| formula | symmetry | system | experimental value | functional | remark | result |
|---|---|---|---|---|---|---|
| scandium zirconium silicide ScZrSi | P4/nmm | neutral Zr vacancy (V_{Zr}), 24-atom simulation cell | - | r2SCAN | - | DOS within ~0.4 eV of E_F 0.800 states/eV per atom |
| Ca3Sc2HfAs6 | C2/m | neutral Sc vacancy, 36-atom cell, from the pure elements | - | r2SCAN | - | energy of formation 4.96 eV |
| V3PdCu | I4mm | neutral Cu-on-Pd antisite, 25-atom cell | - | PBEsol | - | DOS within ~0.4 eV of E_F 0.888 states/eV per atom |
| intermetallic YScPd2 | P4/mmm | - | - | PET-MAD-S 1.6 (machine-learned potential) | without LO-TO splitting | highest Γ-point phonon frequency 222 1/cm |
| Cs3Bi2Br9 (caesium bismuth bromide) | P-3m1 | - | optical gap 2.58 eV (layered vacancy-ordered triple perovskite, powder, 300 K, diffuse reflectance) | vdW-DF | - | calculated widest band gap in the vicinity of the Fermi level 2.513 eV; calculated HOMO-LUMO gap 2.513 eV |
| TiNbRh6In4 | I4/mmm | - | - | MACE-MPA-0 (machine-learned potential) | doubtful: it relaxed to a cell whose proportions differ from the given one's by over 8% | ΔE_f -0.49 eV/atom |
| iridium silicide Ir3Si2 | P-3m1 | - | - | r2SCAN+SOC | - | ΔE_f -0.64 eV/atom |
| Pb4 Se4 Sn1 Te1 | Cm | neutral Se on the Pb site (Se_{Pb}) (site 3 of 4), relative to the pure elements, supercell of 30 atoms | - | optB86b-vdW | doubtful: it includes the strain energy of another functional's geometry | energy of formation 2.54 eV |